TaIrSi (space group Pnma), (010) surface, 3.8 Å film | GGA-PBE | surface energy 2.48 J/m²
orthorhombic FeSb2 (space group Pnnm, #58) | PET-OMat-S (machine-learned potential) | volume 20.4 Å³ per atom [observed: volume 20.32 Å³/atom (diffraction)]
1T-NiTe2 (space group P-3m1), (11-20) surface, 9.6 Å film | GGA-PBEsol | mean distance to the nearest neighbour 2.473 Å | distance between the film's outermost nuclei 7.715 Å | shortest distance between two atoms 2.445 Å
InTiAs2 (space group P3m1), (11-20) surface, 4.2 Å film | GGA-PBE | work function 4.78 eV
Ge3Si (space group P-6m2), Ga substituting for Si, 1 in 8 | GGA-PBEsol | substitution energy 0.13 eV
orthorhombic Sn3VO8 (space group Immm, #71) | LAK (remark: doubtful) | hole mass (harmonic mean over directions) 3.444 m_e
In4GaP2As3 (space group Cm), neutral H interstitial, 30-atom cell | WC | calculated gap between filled and empty levels 0.000 eV
L12 AuCu3 (space group Pm-3m, #221), neutral interstitial H, 32-atom cell | GGA-PBE | density of states within about 0.4 eV of the Fermi level 0.295 states/eV per atom
trigonal W2Nb2SSe7 (space group P3m1, #156), neutral W antisite on the Nb site (site 1 of 2), 48-atom cell | LDA | density of states within about 0.4 eV of the Fermi level 0.354 states/eV per atom
(100)-oriented orthorhombic GaB2As3 surface (space group Imm2, #44), 7.2 Å film | PBE0@PBE | calculated band gap 1.88 eV
monoclinic Zn2HgCdP2BrCl (space group Cm, #8) | HSE03 | calculated band gap 2.01 eV
rhombohedral Cd2I3Cl (space group R-3m, #166), neutral native Cd interstitial, 24-atom cell, from the pure elements | MACE-MPA-0+D3(BJ) (machine-learned potential) | formation energy 1.00 eV